Calculated properties

## tantalum carbide TaC [R3m]
PBEsol results
mean density of states in a window of roughly ±0.4 eV centred on EF: 0.410 states/eV per atom

## BaPbZr2O6 [P4/mmm], at 5 GPa
PBEsol results
volume per atom: 14.1 Å³ per atom

## BeBrCl [Ima2]
r²SCAN+D3(BJ) results
remark: doubtful
harmonic average of the effective mass of holes over crystal directions: 3.333 m₀

## 8H-ZnS [P6₃mc]
PBE0@PBE results
calculated E_gap: 3.91 eV
experiment: band gap 3.83 eV (8H)

## HfZrO4 [Pmmn], +1% uniaxial strain along [010]
HSE06@PBE results
calculated direct band gap: 6.173 eV

## tetragonal SrHfO3 [I4/mcm]
HSE06 results
calculated E_gap: 5.66 eV
experiment: SrHfO3 (cubic perovskite, Pm-3m): band gap 6.1 eV

## magnesium oxide MgO [Pm3̄n]
r2SCAN results
calculated E_gap: 3.39 eV
experiment: MgO (Fm-3m): band gap 7.67 eV (ground-state structure, not zinc-blende)

## intermetallic CuAgNiGa [F4̄3m]
SevenNet-l3i5 (machine-learned potential) results
softest optical mode frequency at q = 0 (negative if unstable): 135.6 1/cm

## perovskite NiKF₃, +1.5% biaxial strain parallel to (001)
MACE-MPA-0 (machine-learned potential) results
remark: not the ground state
softest optical mode frequency at q = 0 (negative if unstable): 123.3 1/cm

## intermetallic Ac₂ZnSn [Fm3̄m], +0.5% biaxial strain parallel to (001)
PBEsol results
remark: without LO-TO splitting
highest optical phonon frequency at Γ: 114 1/cm

## ScInPI [P6̄m2]
PET-OMat-S (machine-learned potential) results
remark: doubtful: it includes the strain energy of another functional's geometry
ΔHf: -0.67 eV atom⁻¹

## Sn2Si6C7Ge [P3m1]
r²SCAN+rVV10 results
mean density of states in a window of roughly ±0.4 eV centred on EF: 0.097 states/eV per atom

## cubic MnCsF₃ [Pm3̄m]
PBE+U results
maximum local spin moment: 4.695 Bohr magnetons
experiment: ordered moment 4.77 μB (for Mn, 10 K, neutron powder diffraction)

## lanthanum iron aluminum oxide La₂FeAlO₆ [R3̄], +1.6% biaxial strain parallel to (0001)
PBEsol results
remark: doubtful: the cells may be in different spin or electronic states, so their differences needn't come from the stated change
volume per atom: 11.1 Å³ per atom

## TaWSi4 [Cmmm], -0.75% uniaxial strain along [001]
LDA results
mean density of states in a window of roughly ±0.2 eV centred on EF: 0.236 states/eV per atom

## Zn3Fe4O6F6 [I-42m]
PBE+U results
lattice parameter a: 8.200 Å
unit-cell edge length c: 8.232 Å